First-principles data

Crystal	Space group	lab value	Functional	Average volume per atom [Å³ per atom]
PdIF	I4mm	-	rev-vdW-DF2	28.0
InNi2SbO6	R3	-	r2SCAN+U	11.1
TiV2P2S	P63/mmc	-	DFT-r2SCAN	15.5
PbBaP2S6	P2_1	-	r2SCAN+rVV10	24.5
TaBa2AgO6	Fm-3m	-	DFT-PBE	14.7
Ni5P	P4/mcc	-	DFT-PBE	11.4
ZnCu2I4	I-4	-	r2SCAN+rVV10	30.2
Al3ZnLiP4	P-43m	-	r2SCANh	18.8
FeF2 (iron difluoride)	P-31m	FeF2 (P42/mnm): volume = 12.16 Å³/atom (diffraction)	r2SCAN+U+rVV10	11.9
TaOI3	C2/m	-	r2SCAN+D4	31.9
CsTaI6	C2/c	-	r2SCAN+rVV10	40.5
half-Heusler LiInSn	F-43m	volume = 24.80 Å³/atom (diffraction)	DFT-PBEsol	24.9
CaSr2Br6	Pbcn	-	r2SCAN+rVV10	35.2
PtSrSi	P-6m2	-	DFT-r2SCAN	23.3
Pb3Zn6Li7	P-43m	-	DFT-r2SCAN	16.9
CuLuTe2	P3m1	-	DFT-r2SCAN	27.4
BiSrRb	P4/nmm	-	DFT-PBE	49.0
IrTeBr	C2/m	-	r2SCAN+rVV10	25.3
LaRe4Al8	I4/mmm	-	DFT-r2SCAN	16.6
CaCsSbSe4	P2_1	-	r2SCAN+rVV10	33.3
Cs3Sn3SiCl13	P-3	-	HSEsol	44.6
MnPO4·6H2O	P1	-	r2SCAN+U+rVV10	7.8
MgCu2O4	C2/c	-	DFT-r2SCAN	11.1
MnFeBO6C	P2/c	-	DFT-r2SCAN	9.4